{"compound": "Sn2As2Se5", "space_group": "P-3m1", "system": "P-3m1-ordered, unlike-pair fraction 29%", "method": "GGA-PBEsol", "remark": "doubtful: the gap is so narrow that the bands may be crossed or inverted", "calculated energy gap [eV]": 0.09}
{"compound": "Ca2Cu3PdGe2P2", "space_group": "C2", "system": "+2.4% biaxial strain in the (001) plane, other dimensions held", "method": "PBEsol+DMFT", "max. long-lived d moment (PM state) [μB]": 0.014, "largest instantaneous d-shell moment m_inst [μB]": 0.669, "quasi-particle mass in units of the bare band mass": 1.003}
{"compound": "Na2HgF6", "space_group": "Fm-3m", "method": "PET-MAD-S 1.6 (machine-learned potential)", "enthalpy of formation [eV per atom]": -1.78}
{"compound": "SnWSSe3", "space_group": "Pm", "method": "rVV10", "average volume per atom [Å3/atom]": 24.8}
{"compound": "Ti6CrNi5", "space_group": "Cmmm", "method": "MS1", "density of states within about 0.4 eV of the Fermi energy [states/eV per atom]": 1.126}
{"compound": "Ga5AlN4P2", "space_group": "R3", "method": "PET-OMAD-S (machine-learned potential)", "Hill-averaged shear modulus GH [GPa]": 72.40, "VRH-averaged elastic modulus E [GPa]": 182.4, "C11 [GPa]": 235.4, "C12 [GPa]": 85.92, "C13 [GPa]": 59.74, "C33 [GPa]": 256.6}
{"compound": "Au6In2Sn", "space_group": "C2/m", "method": "HSE", "calculated energy gap [eV]": 0.00}
{"compound": "Ca2MnWO6", "space_group": "P21/c", "method": "HSE", "maximum spin magnetic moment on a single atom [μB]": 4.514, "lab value": "ordered moment = 4.91 μB (for Mn, 1.9 K, neutron powder diffraction)"}
{"compound": "La3FeO6", "space_group": "Cmc2_1", "system": "nonmagnetic calculation", "method": "optB88-vdW", "remark": "doubtful: it includes the strain energy of another functional's geometry", "E − EFM (reference started ferromagnetic) [meV per Fe atom]": 1943}
{"compound": "TiPt2Se3Te3", "space_group": "P3m1", "system": "constrained to the HfPt2Se3Te3 lattice", "method": "OFR2", "density of states within about 0.2 eV of the Fermi energy [states/eV per atom]": 0.290}
{"compound": "CoPtAg2Al4", "space_group": "P4mm", "method": "HSE", "magnetic moment [Bohr magnetons per atom]": 0.13}
{"compound": "MgInCl5", "space_group": "Immm", "method": "MS2", "average volume per atom [Å3/atom]": 27.0}